DFT results

antifluorite Li2Se (Fm-3m, No. 225) / r²SCAN0 / theoretical band gap: 4.8 eV
monoclinic GeP (C2/m, No. 12) / PBE0 (remark: it relaxed far from the starting structure) / theoretical band gap: 2.5 eV [lab value: band gap = 0.9 eV]
chalcostibite CuSbS2 / vdW-DF3-opt2 / theoretical band gap: 0.7 eV [lab value: band gap = 1.5 eV]
B1 CaTe, on the r2SCAN+rVV10 structure / CAM-B3LYP / theoretical band gap: 5.0 eV [lab value: optical gap = 4.1 eV]